Simulation summary

- ordered InP₀.₅As₀.₅ in P3m1, P3m1 configuration, 33% heteroatomic pairs: PET-MAD-S 1.6+D3(BJ) (machine-learned potential) formation energy -0.4 eV per atom
- PbCl2-type BaBr₂, at 4 gigapascals: PBEsol lowest zone-centre optic mode frequency (negative when imaginary) 43.54 cm-1, average electronic part of the relative permittivity 4.170, static refractive index n(0) averaged over directions 2.042; vs measured: BaBr2 (Pnma) at ambient pressure: refractive index 1.75 (single value)
- ordered Sc₀.₈In₀.₂N in Immm, (010) in-plane biaxial strain of +1.6%: PBE calculated energy gap 0.5 eV
- LiMgPdSn-type CoFeMnGe: optB88-vdW density of states within about 0.2 eV of the Fermi energy 0.630 states/eV per atom, Fermi velocity averaged over the Fermi surface 1.576 10⁵ m/s, spin polarization P close to the Fermi level 89.91 %, maximum atom-resolved spin moment 2.677 μB
- wurtzite CdTe in P63mc, +1% biaxial strain in the (0001) plane: LDA calculated energy gap 0.7 eV; vs measured: CdTe (P63mc): band gap 1.47 eV (film, UV-Vis absorption)
- ordered Ga₀.₂₅Al₀.₇₅N in P4̄m2: MACE-MPA-0+D3(BJ) (machine-learned potential) average volume per atom 11 Å³ per atom
- AlB₄N₄P in R3m: MACE-MPA-0 (machine-learned potential) (remark: without LO-TO splitting) highest-frequency Γ mode without LO–TO splitting 1096 cm-1
- NbCrSe₄, sheet, both in-plane lattice constants changed by -1.2%: HSE06 (remark: doubtful: the run may have ended in a false, metastable or unconverged electronic or spin state) magnetic moment per atom 0.5 μB per atom
- GeSi₄C₄Sn in P3m1, (0001) in-plane biaxial strain of +0.75%: GFN1-xTB (tight binding) calculated energy gap 0.0 eV
- Li₄H₃O₃I in P2₁/m: PBE+D3(BJ) calculated energy gap 4.4 eV
- Ni₄CoSi₁₀ in R3̄m, [0001] axis strained uniaxially by -1.5%: PBEsol calculated energy gap 0.0 eV
- K2SnCl6 in Fm-3m: SCAN calculated lowest direct bandgap 2.732 eV
- cubic RuSrO₃: PBEsol average volume per atom 12 Å³ per atom; vs measured: RuSrO3 (Pnma): volume 12.08 Å³/atom (diffraction)
- smithsonite (ZnCO3) in R-3c, -3% biaxial strain in the (10-10) plane: PET-OMat-S (machine-learned potential) average volume per atom 9 Å³ per atom; vs measured: unstrained ZnCO3 (R-3c): volume 9.39 Å³/atom (diffraction)
- V7Fe6 in R-3m, on the lattice of Ta7Fe6: PBE (remark: doubtful) density of states within about 0.4 eV of the Fermi energy 1.272 states/eV per atom, spin polarization P close to the Fermi level 5.66 %, maximum atom-resolved spin moment 1.812 μB
- TaTiCa₂O₆ in I4/m: r2SCAN density of states within about 0.2 eV of the Fermi energy 0.247 states/eV per atom